First-principles data

In the lab, Cu2CdSnSe4 (I-42m) shows a band gap of 0.89 eV. Within DFT-HSE06, stannite Cu2CdSnSe4 (I-42m) is found to have a theoretical E_gap of 0.6 eV.
SnCd2GeAs4 (Fmm2) was studied in MS2, where its theoretical E_gap equals 0.0 eV.
Nb2Hf3Se9Te (P3m1) (on the lattice of Hf3V2Se9Te) was studied in r2SCAN+rVV10, where its theoretical E_gap equals 0.0 eV.
Within SG4, Nb3S5 (P1) is found to have a theoretical E_gap of 0.0 eV.
Within DFT-HSE06, ordered GeS0.25Te0.75 (R3m) is found to have a theoretical E_gap of 0.4 eV.
SnZnCu2O4 (P1) was studied in revM11, where its theoretical E_gap equals 7.8 eV.
Au5MnSb (P4/mmm) was studied in DFT-HSE06, where its theoretical E_gap equals 0.0 eV.
Sn2GaBa2 (Cmc21) was studied in DFT-PBEsol, where its theoretical E_gap equals 0.0 eV.
Within PBEsol+D3(BJ), ordered GaSe0.75S0.25 (Cm) (+2.25% shear strain between [010] and [100]) is found to have a theoretical E_gap of 1.0 eV.
CaSeO3 (calcium selenite) (P21/c) (-0.75% biaxial strain in the (010) plane) was studied in DFT-HSE06, where its theoretical E_gap equals 5.8 eV.
Experiment gives unstrained Te (hexagonal, P3121) a band gap of 0.33 eV. Within DFT-r2SCAN, Te (tellurium) (P3121) (+2.4% uniaxial strain along [0001], other dimensions held) is found to have a theoretical E_gap of 0.3 eV.
Within GW (G₀W₀@PBEsol), Mg2PbZnTe4 (Pm) (+1.5% uniaxial strain along [100]) is found to have a theoretical E_gap of 1.2 eV.
AgAuCl6 (P312) (at 0.5 GPa) was studied in ωB97X (remark: doubtful), where its theoretical E_gap equals 5.5 eV.
Within revTPSS, RuTaGe (P-6m2) is found to have a theoretical E_gap of 0.0 eV.
FeTa4P (P4/mcc) (+2.4% biaxial strain in the (001) plane) was studied in DFT-HSE06, where its theoretical E_gap equals 0.0 eV.
Bi2O2Se (bismuth oxyselenide) (I4/mmm) (-2.4% uniaxial strain along [100]) was studied in HLE17, where its theoretical E_gap equals 0.8 eV.